Compound; Symmetry; Case; Method; Remark; Cell volume per atom [A^3/atom]; experiment
Cr3C2; #127; under biaxial strain of +1% in the (110) plane; GGA-PBEsol; -; 8.3; unstrained Cr3C2 (Pnma): volume = 8.98 Å³/atom (diffraction)
stannite Cu2ZnGeTe4; -; -; GGA-PBEsol; -; 26.7; -
WIr2Ga; #123; -; vdW-DF-cx; -; 14.5; -
BaLaKS3; #63; -; MACE-MPA-0 (machine-learned potential); doubtful: the cell's symmetry or starting geometry may have kept it from a lower structure; 53.4; -
W3VCrN5; #160; at p = 4.5 GPa; GGA-PBEsol; not the ground state; 9.3; -
Y4AuZn; #123; -; MACE-MPA-0 (machine-learned potential); -; 26.9; -
Ca2Eu2Ni3B5; #12; -; PBE+U; -; 18.5; -
UCoAl4; #189; +1% axial strain in the [0001] direction; r²SCAN; doubtful; 16.5; unstrained UCoAl4 (P-62m): volume = 16.61 Å³/atom (293 K, diffraction)
In4NPAs2; #156; at p = 2 GPa; GGA-PBEsol; -; 23.4; -
ordered Sc0.2In0.4Al0.4N; #160; R3m-type order, 10% pairs of dissimilar atoms; PET-OMat-S (machine-learned potential); -; 13.6; -
B4NP2As; #156; -; GGA-PBEsol; -; 10.7; -
RbNiF6; #166; -; r²SCAN; -; 14.5; -